{"compound": "NiPt", "space_group": "P2/m", "system": "+1% uniaxial strain along [001]", "method": "DFT (r2SCAN)", "magnetization M [μB/atom]": 0.57, "experimental value": "unstrained NiPt (disordered, Fm-3m): saturation moment per atom 0.25 μB (disordered, vibrating sample magnetometer)"}
{"compound": "GaZr3N", "space_group": "Cmcm", "system": "-2% uniaxial strain along [001]", "method": "AM05", "calculated electronic band gap [eV]": 0.00}
{"compound": "SnCdAgCuSe2Te2", "space_group": "P1", "method": "PET-MAD-S 1.6 (machine-learned potential)", "bulk modulus [GPa]": 47}
{"compound": "TaPd2", "space_group": "Immm", "method": "vdW-DF3-opt1", "DOS near EF (about ±0.2 eV) [states/eV per atom]": 0.585, "mean magnitude of the group velocity on the Fermi surface [10⁵ m/s]": 5.305}
{"compound": "AlIn3Sb4", "space_group": "Fmm2", "method": "hybrid DFT (HSE06)", "calculated electronic band gap [eV]": 0.78}
{"compound": "Co8W3Ti", "space_group": "P3m1", "system": "on the lattice of TiNb3Co8", "method": "DFT (PBEsol)", "calculated electronic band gap [eV]": 0.00}
{"compound": "Co4Y2SiGe", "space_group": "Amm2", "system": "spins ferromagnetic", "method": "DFT (PBEsol)", "magnetization M [μB/atom]": 0.05}
{"compound": "CdTl2CaF6", "space_group": "P4/mmm", "system": "at 3 GPa", "method": "DFT (r2SCAN)", "atomic volume [A^3/atom]": 16.7}
{"compound": "alpha-PbO2-type SnO2", "system": "-2.4% uniaxial strain along [001]", "method": "rVV10", "calculated direct band gap [eV]": 1.446, "experimental value": "SnO2 (Pbcn): band gap 3.74 eV (film, optical transmission)"}
{"compound": "Hg4Sr2Ba", "space_group": "Immm", "method": "PET-OMat-S (machine-learned potential)", "lowest Γ-point phonon frequency excluding acoustic modes (imaginary reported as negative) [cm^-1]": 27.15}
{"compound": "Cd4MgO5", "space_group": "I4/m", "system": "+1% uniaxial strain along [100]", "method": "MACE-MPA-0 (machine-learned potential)", "atomic volume [A^3/atom]": 12.9}
{"compound": "Mg3Cd4S2Se5", "space_group": "R3m", "method": "hybrid DFT (HSE06)", "formation energy [eV/atom]": -0.95}
{"compound": "LiTePSe", "space_group": "R3m", "method": "DFT (PBEsol)", "remark": "doubtful: the gap is so narrow that the bands may be crossed or inverted", "calculated direct band gap [eV]": 0.216}
{"compound": "Zn2HgS2Te", "space_group": "P3m1", "method": "Stillinger-Weber (force field)", "C44 [GPa]": 21.85, "Poisson's ratio (Hill)": 0.360, "polycrystalline longitudinal sound velocity [km s⁻¹]": 4.621, "polycrystalline shear wave velocity [km s⁻¹]": 2.160, "θD from elastic constants [K]": 250.6}
{"compound": "TaPt2Se3Te3", "space_group": "Cm", "system": "at 8 GPa", "method": "HSE06+D3(BJ)", "DOS near EF (about ±0.2 eV) [states/eV per atom]": 0.392}
{"compound": "ZrRuSi", "space_group": "Pnma", "method": "DFT (PBEsol)", "atomic volume [A^3/atom]": 15.8, "experimental value": "ZrRuSi (P-62m): volume 15.78 Å³/atom (diffraction)"}
{"compound": "alpha-SnSe", "space_group": "Pnma", "system": "+2.4% shear strain between [100] and [010]", "method": "hybrid DFT (HSE06)", "lowest photon energy hν with α ≥ 10 μm⁻¹ [eV]": 1.774, "spectral reflectance at 589 nm [%]": 46.21, "index of refraction at 589 nm": 4.988, "imaginary part of the refractive index at 589 nm": 1.112, "index of refraction at 193 nm": 1.222, "imaginary part of the refractive index at 193 nm": 2.473, "experimental value": "unstrained SnSe (Pnma): refractive index 3.595 (long-wavelength limit, n infinity)"}
{"compound": "Ga2Rh4VMg", "space_group": "P4/mmm", "method": "DFT (LDA)", "atomic volume [A^3/atom]": 13.3}
{"compound": "Cd4OS3", "space_group": "Pmn2_1", "system": "+1.5% uniaxial strain along [100]", "method": "hybrid DFT (HSE06)", "distance from O to its farthest first-shell neighbor [Å]": 2.231, "mean lateral strain ε_lat [%]": -0.561}
{"compound": "PdPtSi", "space_group": "F-43m", "method": "DFT (r2SCAN)", "theoretical density [g/cm³]": 11.86, "average nearest-neighbour interatomic distance [Å]": 2.466, "unit-cell edge length a [Å]": 5.694, "shortest distance between platinum and a neighbouring atom [Å]": 2.466}
{"compound": "LuLa2Mg3N3O3", "space_group": "C2/m", "method": "hybrid DFT (HSE06)", "atomic volume [A^3/atom]": 14.3}
{"compound": "PbFe2Ba3O9", "space_group": "P-3m1", "method": "SevenNet-l3i5 (machine-learned potential)", "remark": "not the ground state", "lowest Γ-point phonon frequency excluding acoustic modes (imaginary reported as negative) [cm^-1]": -107.6}
{"compound": "Ru9ScY2", "space_group": "R-3m", "method": "v2-sregTM", "magnetization M [μB/atom]": 0.15}
{"compound": "LiTaSe3", "space_group": "R3c", "method": "DFT (PBEsol)", "theoretical density [g/cm³]": 6.608, "average nearest-neighbour interatomic distance [Å]": 2.487, "unit-cell edge length a [Å]": 6.526, "cell parameter along the c axis [Å]": 17.37, "mean bond length between the Se site and its 4 nearest neighbours [Å]": 2.619}